Within MACE-MPA-0 (machine-learned potential), Pt3IrGeSi3 in Pm, No. 6 (under 16 GPa) is found to have a volume of 14.4 Å³ per atom.
Within HSE06@PBE, InGa2Al3As6 in Cm is found to have a calculated band gap of 1.38 eV.
Within PBE, AlIn2GaN4 in Cm, No. 8 is found to have a volume of 13.5 Å³ per atom.
D019 YAl3 in P63/mmc (-3.6% biaxial strain in the (0001) plane) was studied in RPBE, where its volume equals 19.3 Å³ per atom.
Within MACE-MPA-0 (machine-learned potential), Sr2GaNbO6 in P4/mmm, No. 123 is found to have a lowest optical phonon at the zone centre (negative if imaginary) of -37.54 cm⁻¹.
GeSiC2 in P3m1 (on the lattice of SnSiC2) was studied in PBEsol, where its calculated smallest direct gap equals 2.694 eV.
beta-molybdenum disilicide was studied in PET-OMAD-S (machine-learned potential) (remark: without LO-TO splitting), where its highest zone-center phonon frequency equals 404 cm⁻¹. In the lab, MoSi2 (I4/mmm) shows a highest zone-centre phonon of 440 cm⁻¹ (Raman scattering).
Within PBE, Hf4Zr3Mn in Pmm2, No. 25 (sheared by +2.25% between the [001] and [010] axes) is found to have a net magnetic moment of 0.44 μB per atom.